Calculated properties

tetragonal In2Ga2BN5 [I-4m2]; r²SCAN; direction-averaged hole mass m_h (harmonic mean): 0.303 m_e
tetragonal SrAgSi3 [I4mm], +1.2% biaxial strain in the (110) plane; r²SCAN; lattice strain Δd/d_0 of the (110) planes: -1.106 %
tetragonal Ti2InSi [P4/mmm]; r²SCAN; density of electronic states g(E) within roughly 0.2 eV on either side of the Fermi level: 0.492 states/eV per atom; unscreened plasma energy averaged over polarisation directions: 3.698 eV; basal-plane Drude plasma energy ħω_p: 4.085 eV; free-carrier plasma energy in the c direction: 2.768 eV; direction-averaged resistivity scaling figure of merit (ρ_0λ): 16.41 10⁻¹⁶ Ω m²; resistivity–mean free path product in the basal plane: 13.55 10⁻¹⁶ Ω m²
hexagonal BeCd2STe2 [P63mc]; PET-OMat-S+D3(BJ) (machine-learned potential); isotropic shear modulus μ (Hill approximation): 15.41 GPa; Hill Young's modulus E_H: 41.90 GPa; c11: 67.81 GPa; c12: 35.29 GPa; c13: 34.84 GPa; c33: 113.2 GPa
rhombohedral ordered GaP0.5Sb0.5 [R3m], +2.4% uniaxial strain along [0001], other dimensions held; PET-MAD-S 1.6 (machine-learned potential); strain energy: 5.491 meV/atom; uniaxial tensile stress (negative in compression): 2.939 GPa
zircon-type ScVO4, at 6 GPa; HSE (remark: without LO-TO splitting); highest Γ-point phonon frequency: 994 cm-1 [experiment: ScVO4 (I41/amd) at ambient pressure: highest zone-centre phonon = 914.2 cm⁻¹ (powder, Raman)]
orthorhombic TaTi2MoP4 [Pmm2]; PBEsol+SOC; calculated VBM–CBM gap: 0.00 eV
Co3Pt6Cu2Ni [C2/m]; EAM (force field); transverse elastic wave velocity in the polycrystal: 1.896 km/s; Debye temperature from elastic constants: 271.9 K
monoclinic Sr4MnCuO6 [C2/m]; OFR2; largest on-site spin moment: 3.085 μB
tetragonal BaInGa3 [I-4m2], +2% biaxial strain in the (001) plane; HSE; volume: 25.1 Å3/atom
cubic Tl3TaS4 [I-43m]; PET-OMat-S (machine-learned potential) (remark: without LO-TO splitting); highest Γ-point phonon frequency: 411 cm-1
triclinic MgIn2SeS2Te [P1]; DFT-LDA; direction-averaged hole mass m_h (harmonic mean): 0.331 m_e